{"formula": "zinc-blende HgS", "case": "lattice parameters set to CdS values", "xc": "AM05+SOC", "remark": "doubtful: so small a gap may close between the k-points", "calculated band gap Eg [eV]": 0.1, "lab value": "HgS (F-43m): optical gap = 0.54 eV (film, absorption edge from transmission and reflection)"}